Computed values

| Compound | Space group | System | experiment | Theory | Remark | Result |
|---|---|---|---|---|---|---|
| α-quartz germanium dioxide | No. 152 | Al–Al complex (Al_Ge–Al_Ge) | - | r²SCAN | - | binding energy (positive if they attract) (Al_Ge(-1) + Al_Ge(0) → Al_Ge–Al_Ge(-1)) 0.35 eV; binding energy (positive if they attract) (Al_Ge(-1) + Al_Ge(-1) → Al_Ge–Al_Ge(-2)) -1.03 eV |
| ZrZnBi2O6 | No. 146 | Zr vacancy | - | r2SCAN with HSE06 band edges | further charges may be stable | zero phonon line (electron capture at charge 0) 2.82 eV; relaxation energy (electron capture at charge 0) 0.91 eV; mean phonon energy (electron capture at charge 0) 98 meV; classical barrier to nonradiative capture (electron capture at charge 0) 1.00 eV; emission peak if radiative (electron capture at charge 0) 1.91 eV; emission width at 300 K (electron capture at charge 0) 0.72 eV |
| Ag2La2O2TeSe | No. 99 | Zr substitutional on La, 1b site (0.5, 0.5, 0.6) | - | r2SCAN with HSE06 band edges | - | emission width at 300 K (hole capture at charge 0) 0.35 eV |
| TaPt3 | Pmmn | (010) surface, ending in TaPt over 2 Pt | - | r²SCAN | - | work function 4.18 eV |
| Ta6Sr3Si4O26 | No. 189 | Al substitutional on Si | - | HSE | further charges may be stable | transition level above valence band (0/-1) 0.97 eV; transition level below conduction band (0/-1) 3.74 eV |
| AuPS4 | No. 2 | Br substitutional on S, most favourable growth environment for this defect, position 2i, (x, y, z) = (0.33, 0.97, 0.83) | - | r2SCAN+rVV10 with HSE06 band edges | - | formation energy with Fermi level in mid gap 1.51 eV |
| Sr2Al6O11 | Pnnm | (010) surface, ending in SrO2 over Sr, from the bulk band edges | - | HSE | - | electron affinity -0.45 eV |
| YPtSb | F-43m | (100) surface, ending in Pt over YSb, from the bulk band edges | - | HSE | - | electron affinity 3.45 eV |
| (1 0 0) cubic boron arsenide surface | No. 216 | a half layer of As termination above B | - | r²SCAN | - | outer atoms move out from slab middle (As) 0.33 Å |
| hexagonal lanthanum oxide | - | Ge–Hf complex (Ge_La–Hf_La) | - | HSE | - | metastable transition level above valence band (+2/+1) 4.02 eV; metastable transition level below conduction band (+2/+1) 1.29 eV |
| (1 1 1) InMnNi2 surface | No. 225 | a half layer of Mn termination above Ni | - | r²SCAN | - | outer atoms move out from slab middle (Mn) -0.19 Å |
| AgZn2AlSe4 | I-42m | neutral Al vacancy, Al-rich | - | r²SCAN | - | unrelaxed formation energy 5.40 eV; change of net moment 1 μB |
| KCaF3 | Pnma | interstitial F | - | DD-RSH-CAM | - | transition level above valence band (+1/0) 2.64 eV; transition level below conduction band (+1/0) 10.68 eV; transition level above valence band (0/-1) 5.44 eV; transition level below conduction band (0/-1) 7.88 eV |
| (1 1 1) AuNb surface | No. 67 | Au termination above Nb | - | r²SCAN | - | outer atoms move out from slab middle (Au) 0.02 Å |
| Sn2HgMgAs4 | No. 82 | Sn vacancy, Wyckoff position 2d (0, 0.5, 0.75), growth conditions most favorable for the defect | - | r2SCAN+rVV10 with HSE06 band edges | - | formation energy with Fermi level at valence band top (charge +2) 1.52 eV; formation energy with Fermi level at valence band top (charge +1) 1.72 eV; formation energy with Fermi level at valence band top (charge 0) 1.62 eV; formation energy with Fermi level at valence band top (charge -1) 2.53 eV; formation energy with Fermi level at valence band top (charge -2) 3.38 eV |
| (0 0 1) stannite HgCu2GeTe4 surface | - | a half layer of Cu termination above 2 Te | - | r2SCAN+rVV10 | - | surface energy 0.46 J/m2 |
| MnCoAl2 | P4/mmm | (110) surface, ending in MnCo over 2 Al | - | r²SCAN | - | work function 3.94 eV |
| wurtzite AlN | P63mc | B on Al's site next to Ge on Al's site | - | HSE | - | binding energy (positive if they attract) (B_Al(0) + Ge_Al(+1) → B_Al–Ge_Al(+1)) 0.08 eV; binding energy (positive if they attract) (B_Al(0) + Ge_Al(-1) → B_Al–Ge_Al(-1)) 0.67 eV |
| LiSrBS3 | Pnma | (100) surface, ending in half a plane of Li over S, from the bulk band edges | - | HSE | - | electron affinity 2.45 eV |
| CdGe0.125Si0.875P2 | No. 122 | substitutionally disordered alloy | - | r²SCAN | - | volume 21.4 Å³/atom |
| (1 0 0) tetragonal iron disilicide surface | - | a half layer of Si termination above Fe | FeSi2 (Cmce): work function = 4.7 eV (film, ultraviolet photoelectron spectroscopy) | r²SCAN | - | work function 4.46 eV |
| HfZrO4 (HZO) | No. 7 | Ga–Ta complex (Ga_Hf–Ta_Hf), ordered alloy structure | - | r²SCAN | some electrons of Ga_Hf–Ta_Hf(-4) may be the host's own; some electrons of Ga_Hf–Ta_Hf(-5) may be the host's own; Ga_Hf–Ta_Hf(-5) may not be converged; the host may rearrange around Ga_Hf–Ta_Hf(-5); the host may rearrange around Ga_Hf–Ta_Hf(-4) | transition level above valence band (-4/-5) 4.71 eV |
| Ru6Ta7B8 | No. 175 | B interstitial migration, path: the easiest | - | r2SCAN on a learned potential's paths | - | migration barrier 0.48 eV |
| (1 1 0) Pt2Ta surface | No. 63 | Pt termination above Ta | - | r²SCAN | - | surface energy 2.28 J/m2 |